Computed values

vdW-DF-cx gives CaMgVI6 [P312] (+2% biaxial strain in the (0001) plane) a highest spin moment of any atom of 2.814 μB.
HISS predicts that MoN2F4 [P-1] has a highest spin moment of any atom of 1.236 μB.
DFT-PBEsol gives CsRb2MnO4 [I-4] (on the lattice of CsRb2ReO4) a highest spin moment of any atom of 1.456 μB.
MS2 gives VGaF6 [R-3] (+2.25% biaxial strain in the (0001) plane, other dimensions held) a highest spin moment of any atom of 1.817 μB.
MS-B86bl gives MnWF6 [R-3] a highest spin moment of any atom of 4.596 μB.
PBEsol+SOC predicts that NiSnF6 [R-3] (at 2.5 GPa) has a highest spin moment of any atom of 1.690 μB and a magnitude of the largest atomic orbital magnetic moment of 0.167 μB.
DFT-r2SCAN predicts that stannite copper manganese tin sulfide [I-42m] has a highest spin moment of any atom of 4.304 μB. In the lab, it shows an ordered moment of 4.28 μB (single crystal, for Mn, 2 K, single-crystal neutron diffraction).
HISS predicts that YOsH6 [R-3m] (remark: doubtful: the result may have an error that comes from the set-up or the analysis) has a highest spin moment of any atom of 0.463 μB.
DFT-r2SCAN predicts that MgAgAs-type ErPdSb has a highest spin moment of any atom of 2.914 μB.
DFT-HSE06 gives NiZrF6 [R-3] a highest spin moment of any atom of 1.814 μB.
DFT-HSE06 gives NaFeO6I [P312] a highest spin moment of any atom of 1.871 μB.
DFT (LDA) gives CoFBr [P21/m] a highest spin moment of any atom of 2.571 μB.